Rb4CdV5O15Cl (P4): calculated and measured properties

### Volume
| source | value | notes |
|---|---|---|
| r²SCAN | 17.92 Å³/atom | calculated |
| measured | 17.76 Å³/atom | diffraction |